DFT results

DFT-LDA gives WMo3Se4Te4 in Cm (remark: doubtful: it includes the strain energy of another functional's geometry) a ΔH_f of -0.44 eV per atom.
BEEF-vdW gives Hg₄Zn₄SeSTe₆ in Cm a ΔH_f of -0.27 eV per atom.
PET-MAD-S 1.6 (machine-learned potential) gives Sr8Mg in I4/mmm a ΔH_f of 0.03 eV per atom.
r²SCAN+D3(BJ)-ATM predicts that LaNa₂SbTe₂S₂ in P2/m has a ΔH_f of -1.27 eV per atom.
hybrid DFT (HSE06) gives RbLi2F3 in I4/mmm a ΔH_f of -2.95 eV per atom.
DFT (PBEsol) predicts that ZnGeWO₆ in P3̄1c has a ΔH_f of -1.78 eV per atom.
r²SCAN+SOC gives Ga₂InN₂As in Imm2 (remark: doubtful: it includes the strain energy of another functional's geometry) a ΔH_f of -0.18 eV per atom.
hybrid DFT (HSE06) predicts that Ag₃Pt in I4/mmm (remark: doubtful: it includes the strain energy of another functional's geometry) has a ΔH_f of -0.01 eV per atom.
WC predicts that Fe6CoNi3 in P4mm (remark: doubtful: it includes the strain energy of another functional's geometry) has a ΔH_f of 0.01 eV per atom.
DFT-LDA gives AlB2AsPSb in Cm (remark: doubtful: it includes the strain energy of another functional's geometry) a ΔH_f of 0.07 eV per atom.
PET-OMAD-S (machine-learned potential) gives Ga₂Ru₄ScHf₅ in I4/mmm a ΔH_f of -0.62 eV per atom.
DFT-LDA predicts that Rh₃Sc in Pm3̄m (remark: doubtful: it includes the strain energy of another functional's geometry) has a ΔH_f of -0.62 eV per atom. Measurements on Rh3Sc (Pm-3m) find a formation enthalpy of -207 kJ/mol (give or take 0.015, by direct synthesis calorimetry).